With rev-vdW-DF2, we obtain for InAlS₃ (R3m) (remark: without LO-TO splitting) a highest zone-center phonon frequency of 493 cm-1.
With HSEsol, we obtain for beta-molybdenum digermanide (I4/mmm) (+1.6% axial strain in the [001] direction) (remark: without LO-TO splitting) a highest zone-center phonon frequency of 273 cm-1.
With r²SCAN, we obtain for ordered MgAl₀.₅Ga₁.₅O₄ (R3̄m) (remark: without LO-TO splitting) a highest zone-center phonon frequency of 718 cm-1.
With r²SCAN, we obtain for Be₂Zn₃SSe₄ (R3m) (pressurized to 6 GPa) (remark: without LO-TO splitting) a highest zone-center phonon frequency of 589 cm-1.
With SevenNet-0 (machine-learned potential), we obtain for Ta7Ir (I4/mmm) (remark: without LO-TO splitting) a highest zone-center phonon frequency of 123 cm-1.
With HSE06, we obtain for corundum-type indium sulfide (ε_biax = +1% in the (101̄0) plane, all other strains zero) (remark: without LO-TO splitting) a highest zone-center phonon frequency of 331 cm-1. Experimentally, unstrained In2S3 (tetragonal defect spinel, I41/amd) has a highest zone-centre phonon of 367 cm⁻¹ (Raman scattering).
Calculations on copper nitride (Pm3̄m) (+1.5% axial strain in the [111] direction) with PBEsol (remark: without LO-TO splitting) yield a highest zone-center phonon frequency of 682 cm-1. As measured, Cu3N (cubic anti-ReO3, Pm-3m) has a highest zone-centre phonon of 629.1 cm⁻¹ (film, FTIR reflectivity and transmissivity).
Calculations on I₈BrCl₃ (P1) ((100) biaxial strain, ε = -0.75%) with HSE06+D3(BJ) (remark: without LO-TO splitting) yield a highest zone-center phonon frequency of 341 cm-1.
With HSE06, we obtain for Ti₄GaGe (P6̄m2) (keeping the Ti₄GaSn lattice) (remark: without LO-TO splitting) a highest zone-center phonon frequency of 290 cm-1.
With PBEsol, we obtain for Tl2SnSTe2 (P3m1) (remark: without LO-TO splitting) a highest zone-center phonon frequency of 159 cm-1.
Calculations on Hf₆CNO (P312) (ε = -4.5% along [11̄00], all other strain components zero) with PET-OMAD-S (machine-learned potential) (remark: without LO-TO splitting) yield a highest zone-center phonon frequency of 646 cm-1.
With PBEsol, we obtain for Ca3LaFe4C4 (I4mm) (-0.5% biaxial strain in the (100) plane) (remark: without LO-TO splitting) a highest zone-center phonon frequency of 630 cm-1.
With SevenNet-0+D3(BJ) (machine-learned potential), we obtain for ordered SnS₁.₅Te₀.₅ (P3̄m1) ((0001) biaxial strain, ε = -0.5%) (remark: without LO-TO splitting) a highest zone-center phonon frequency of 267 cm-1.
Calculations on Mo2Ag2Cu (I4mm) (at 12 GPa) with r²SCAN (remark: without LO-TO splitting) yield a highest zone-center phonon frequency of 255 cm-1.
With r²SCAN, we obtain for In₂ScAlO₆ (R3̄) (remark: without LO-TO splitting) a highest zone-center phonon frequency of 683 cm-1.
With SevenNet-l3i5 (machine-learned potential), we obtain for SrZrSi₂O₇ (C2) (remark: without LO-TO splitting) a highest zone-center phonon frequency of 941 cm-1.
Calculations on BaAg₂Cl₈ (I422) with PBEsol (remark: without LO-TO splitting) yield a highest zone-center phonon frequency of 343 cm-1.
With PET-MAD-S 1.6 (machine-learned potential), we obtain for ScB₃N₄ (Pm) (remark: without LO-TO splitting) a highest zone-center phonon frequency of 1242 cm-1.
Calculations on ZnAsP (I2₁2₁2₁) with r²SCAN (remark: without LO-TO splitting) yield a highest zone-center phonon frequency of 385 cm-1.
With HISS, we obtain for Cu2InAlSe3S (P1) (remark: without LO-TO splitting) a highest zone-center phonon frequency of 420 cm-1.
With r²SCAN, we obtain for ordered CdSn₀.₅Ge₀.₅P₂ (I4̄) ((100) biaxial strain, ε = +3.6%) (remark: without LO-TO splitting) a highest zone-center phonon frequency of 346 cm-1.
Calculations on Au₂AgCu (Immm) with HSE06 (remark: without LO-TO splitting) yield a highest zone-center phonon frequency of 168 cm-1.
Calculations on TiP-type molybdenum monocarbide (pressurized to 12 GPa) with PBEsol (remark: without LO-TO splitting) yield a highest zone-center phonon frequency of 747 cm-1.
Calculations on ordered Cs₀.₅K₀.₅HI₂ (I422) (pressurized to 1.5 GPa) with LDA (remark: without LO-TO splitting) yield a highest zone-center phonon frequency of 1076 cm-1.